We ran SevenNet-l3i5 (machine-learned potential) on Mn$_{2}$CdNAs (space group Cmcm) (remark: doubtful: it relaxed to a cell whose proportions differ from the given one's by over 8%) and found that its cell volume per atom is 14.9 Å^3/atom. When SnGe$_{4}$Se$_{6}$ (space group C2/m) is calculated with MACE-MPA-0 (machine-learned potential), the cell volume per atom is 25.4 Å^3/atom. When Cd$_{2}$Sn$_{2}$As$_{2}$BiSb (space group C2) (at 2 GPa) is calculated with SevenNet-l3i5+D3(BJ) (machine-learned potential) (remark: doubtful: it relaxed to a cell whose proportions differ from the given one's by over 8%), the cell volume per atom is 29.8 Å^3/atom. We ran MACE-MPA-0 (machine-learned potential) on Ba3Zr2PbO9 (space group P-3m1) (-1.5% biaxial strain in the (0001) plane) and found that its cell volume per atom is 15.5 Å^3/atom. When Al$_{2}$RhNb (space group P4/mmm) is calculated with revTPSS, the cell volume per atom is 14.8 Å^3/atom. We ran SOGGA on Ag4HClBr2 (space group P2/m) and found that its cell volume per atom is 18.5 Å^3/atom. When BiSr$_{3}$O (space group Pm$\bar{3}$m) is calculated with PBEsol, the cell volume per atom is 26.9 Å^3/atom. When CuYTe$_{2}$ (space group Cm) is calculated with r2SCAN, the cell volume per atom is 28.2 Å^3/atom. We ran optB88-vdW on Hf$_{3}$S$_{3}$Se$_{2}$Te (space group Cm) and found that its cell volume per atom is 24.9 Å^3/atom. We ran r2SCAN on CdSbP (space group C2) (+0.5% uniaxial deformation along [100]) and found that its cell volume per atom is 27.0 Å^3/atom. We ran PBEsol on chalcopyrite MgSiAs$_{2}$ ((100) plane strained biaxially by -0.8%) and found that its cell volume per atom is 23.2 Å^3/atom. We ran PBEsol on CdSr$_{2}$O$_{3}$ (space group I4/mmm) (at 16 GPa) and found that its cell volume per atom is 13.8 Å^3/atom. When AgPt$_{2}$Sc (space group P4/mmm) is calculated with r2SCAN+SOC, the cell volume per atom is 16.8 Å^3/atom. In experiments on LaSF (P4/nmm), the volume is 19.09 Å³/atom (diffraction). When LaSF (space group P63/mmc) is calculated with PBEsol+D3(BJ), the cell volume per atom is 18.4 Å^3/atom. We ran HSE06 on InGaAu$_{2}$Ba (space group F222) and found that its cell volume per atom is 25.1 Å^3/atom. We ran HSE06 on Al$_{3}$BN$_{3}$Sb (space group P3m1) and found that its cell volume per atom is 12.7 Å^3/atom. When Ir$_{3}$Fe (space group P4/mmm) ((110) plane strained biaxially by +3.6%) is calculated with PET-OMat-S (machine-learned potential), the cell volume per atom is 14.6 Å^3/atom. When cubic ZnO$_{2}$ is calculated with optPBE-vdW, the cell volume per atom is 10.2 Å^3/atom. Measurements on Mg2Si (Fm-3m) find a volume of 21.22 Å³/atom (diffraction). When Mg2Si (space group P-62m) is calculated with TM, the cell volume per atom is 18.9 Å^3/atom. We ran rVV10 on SiS2F5 (space group C2/m) and found that its cell volume per atom is 14.7 Å^3/atom. When CdZnGe$_{2}$Bi$_{4}$ (space group I$\bar{4}$) ((001) plane strained biaxially by -4.5%) is calculated with HSE06, the cell volume per atom is 31.9 Å^3/atom. We ran rev-vdW-DF2 on Pt5GaP (space group P4/mmm) and found that its cell volume per atom is 15.3 Å^3/atom. We ran PBEsol on Sb$_{3}$AlN$_{3}$P (space group P3m1) and found that its cell volume per atom is 18.6 Å^3/atom. We ran WC on CdZn$_{2}$MgTe$_{4}$ (space group Pm) and found that its cell volume per atom is 31.4 Å^3/atom. We ran r2SCAN on MnGa2SO3 (space group P1) (remark: not the ground state) and found that its cell volume per atom is 15.2 Å^3/atom. We ran PET-OMAD-S (machine-learned potential) on CsIrS2 (space group R3m) and found that its cell volume per atom is 21.8 Å^3/atom. We ran PBEsol+D3 on BiSeO (space group I4/mmm) (+2% uniaxial deformation along [001]) and found that its cell volume per atom is 20.5 Å^3/atom. When In$_{2}$Mg$_{6}$Sr (space group P4/mmm) is calculated with PET-OMat-S (machine-learned potential), the cell volume per atom is 26.2 Å^3/atom. When ordered Ba$_{0.5}$Sr$_{0.5}$ (space group P$\bar{6}$m2) is calculated with BLYP, the cell volume per atom is 54.7 Å^3/atom. We ran MACE-MPA-0 (machine-learned potential) on CaSrCs$_{2}$Br$_{6}$ (space group Fm$\bar{3}$m) and found that its cell volume per atom is 40.8 Å^3/atom. When SrCaTe2 (space group P4/mmm) is calculated with r2SCAN-L, the cell volume per atom is 34.8 Å^3/atom. When Al$_{3}$CuAg$_{2}$W$_{2}$ (space group P4mm) is calculated with HSE12s+SOC, the cell volume per atom is 15.3 Å^3/atom.